Calculated properties

Task: estimate the r2SCAN result for Ni4NbV3 (#139).
Answer: lowest optical phonon at the zone centre (negative if imaginary) 85.16 cm⁻¹

Q: What does PET-OMat-S (machine-learned potential) give for Sc2N (#141)?
A: The energy of formation is -1.29 eV/atom.

Q: What does PBEsol give for ZnAl2SeTe3 (#1)?
A: The energy of formation is -0.50 eV/atom.

Task: estimate the HSE06 result for BaS3 (#12).
Answer: volume 24.7 Å³/atom
Experiment gives BaS3 (P21212) a volume of 24.16 Å³/atom (diffraction).

Q: What does PBEsol give for chalcopyrite-type ZnGeP2 (-1.5% equibiaxial strain in (001), other strain components zero)?
A: The energy relative to the unstrained cell is 5.446 meV/atom and the mean in-plane stress, positive in tension is -3.055 GPa.

Q: What does HSE12 give for Mg2STe (#160) (under biaxial strain of +3% in the (0001) plane)?
A: The calculated band gap is 2.71 eV.

Q: What does HSE06+BSE give for ZnV2O6 (Amm2) (+1% biaxial strain in the (001) plane)?
A: The binding energy of the lowest direct exciton is 1.375 eV and the energy of the lowest bright exciton is 2.227 eV.

Q: What does MS0 give for chalcopyrite CuInSe2 (#122)?
A: The calculated band gap is 0.00 eV.
In the lab, it shows a band gap of 1.02 eV (chalcopyrite).